First-principles data

Task: estimate the HSE06 result for Ag2F7K3 (Ccce) (remark: doubtful: it includes the strain energy of another functional's geometry).
Answer: formation energy -1.95 eV per atom

Q: What does LDA give for Au3Pt12V (P4/mmm)?
A: The density of states within about 0.4 eV of the Fermi level is 1.125 states/eV per atom.

Task: estimate the r2SCAN result for the (0 1 0) surface plane of AuCaInMg (Cmc21) (10.4 Å slab).
Answer: mean distance to the nearest neighbour 2.830 Å, distance between the film's outermost nuclei 8.979 Å and shortest distance between two atoms 2.700 Å

Q: What does revTPSS give for the (0 0 1) surface plane of INaO4 (C2/c) (11.7 Å slab) (remark: doubtful: it includes the strain energy of another functional's geometry)?
A: The surface energy is 0.13 J/m².

Q: What does LDA give for a Sb substitutional on Se (site 2 of 3) in Cd5HgSSe5 (R3) (substituted fraction x = 1/20)?
A: The calculated gap between filled and empty levels is 0.000 eV.

Task: estimate the r2SCAN result for the (0 1 0) surface plane of Ni3W4 (Cm) (4.0 Å slab) (remark: doubtful: the cell's symmetry or starting geometry may have kept it from a lower structure).
Answer: work function 4.41 eV

Q: What does r2SCAN give for a Sb substitutional on Te in Cu2HgSe2SiTe2 (C2) (substituted fraction x = 1/8)?
A: The calculated gap between filled and empty levels is 0.000 eV.

Task: estimate the HSE12 result for BiN2STi4 (P-6m2).
Answer: density of states within about 0.2 eV of the Fermi level 0.340 states/eV per atom

Task: estimate the HSE06 result for CInSc3 (R-3m) (remark: doubtful: the average over energy may be far from the value at the Fermi level itself, and can even change the other way).
Answer: density of states within about 0.4 eV of the Fermi level 0.117 states/eV per atom

Task: estimate the HSE12 result for the (1 0 0) surface plane of ordered Cd0.2Zn0.8S0.2Se0.8 (I-4m2) (4.0 Å slab).
Answer: calculated band gap 3.35 eV

Q: What does HSE06 give for the (11-20) surface plane of CrRbSe2 (R-3m) (7.6 Å slab)?
A: The ionization energy is 4.13 eV.

Q: What does TM give for neutral antisite S on the Mo sublattice (next to 4 S and 2 Se) in Mo3Nb2S7Se3 (Cm) (relative to the pure elements, supercell of 45 atoms) (remark: doubtful: it includes the strain energy of another functional's geometry)?
A: The formation energy is 4.89 eV.

Task: estimate the LDA result for an As substitutional on Cr in A15 trichromium silicide (substituted fraction x = 1/24).
Answer: density of states within about 0.4 eV of the Fermi level 0.735 states/eV per atom

Task: estimate the PBEsol result for the (1 0 1) surface plane of Mg5Pt3 (I4/mcm) (9.4 Å slab).
Answer: work function 3.67 eV

Task: estimate the vdW-DF3-opt2 result for FeSc6Zn5 (Immm).
Answer: calculated band gap 0.00 eV

Q: What does PBEsol give for the (110) surface of MnPd2Sn (Fm-3m) (6.7 Å film)?
A: The magnetic moment is 1.11 μB per atom.

Q: What does r2SCAN give for Hf2Te3 (P21/m)?
A: The shortest distance between two atoms is 2.837 Å.

Task: estimate the PBEsol result for the (1 0 0) surface plane of Co3Pt (I4/mmm) (3.6 Å slab).
Answer: calculated band gap 0.00 eV

Task: estimate the r2SCAN result for the (11-20) surface plane of IrSnSrZn (R3m) (6.6 Å slab).
Answer: density of states within about 0.2 eV of the Fermi level 0.477 states/eV per atom

Q: What does optB88-vdW give for the (1 0 0) surface plane of AuCu2Zn (I-4m2) (7.5 Å slab) (remark: doubtful: it includes the strain energy of another functional's geometry)?
A: The surface energy is 1.36 J/m².

Q: What does optB88-vdW give for a neutral vacant Al site (site 3 of 3) in Al3As7GaIn3 (Imm2) (relative to the pure elements, supercell of 28 atoms) (remark: doubtful: it includes the strain energy of another functional's geometry)?
A: The formation energy is 3.26 eV.

Q: What does r2SCAN+rVV10 give for the (010) surface of CrPd2Au6 (C2/m) (7.9 Å film) (remark: not the ground state; doubtful: it includes the strain energy of another functional's geometry)?
A: The surface energy is 1.63 J/m².

Q: What does HSE06 give for the (1 0 0) surface plane of Ni4Ta3 (I4/mmm) (4.7 Å slab)?
A: The density of states within about 0.2 eV of the Fermi level is 0.694 states/eV per atom.

Task: estimate the r2SCAN result for a Te substitutional on Se (site 1 of 2) in a sheet of Pt3S2Se4 (substituted fraction x = 1/12).
Answer: calculated widest gap near the Fermi level 1.452 eV and calculated gap between filled and empty levels 1.452 eV

Q: What does r2SCAN give for Ga substituting for Zn in Fr2ZnSe2 (Ibam) (1 in 6)?
A: The lattice constant a is 7.619 Å, the lattice constant b is 14.76 Å, the lattice constant c is 6.782 Å, the mean distance from the doped site to its 4 nearest neighbours is 2.645 Å and the change in volume per atom is 1.024 %.

Q: What does r2SCAN give for the (0 1 0) surface plane of AgCa6Pd5 (Cmmm) (7.4 Å slab)?
A: The surface energy is 0.81 J/m².

Task: estimate the r2SCAN result for CoCu3Sc4 (P4/mmm).
Answer: bulk modulus 96 GPa

Q: What does HSEsol give for the (10-10) surface plane of barium monoxide (BaO) (P63/mmc) (15.6 Å slab)?
A: The calculated band gap is 2.68 eV.
In the lab, bulk BaO (Fm-3m) shows a band gap of 3.95 eV.

Q: What does PBEsol give for neutral antisite In on the P sublattice (site 1 of 4) in ordered In0.25Al0.75P (Pm) (relative to the pure elements, supercell of 32 atoms)?
A: The formation energy is 3.78 eV.

Task: estimate the r2SCAN result for BiS2Sc3Se4 (P21/m).
Answer: volume 23.1 Å³ per atom

Task: estimate the rev-vdW-DF2 result for MgSn5 (P-62m).
Answer: calculated band gap 0.00 eV

Q: What does HSE06 give for Al4Co2CuPt (I4/mmm)?
A: The magnetic moment is 0.35 μB per atom.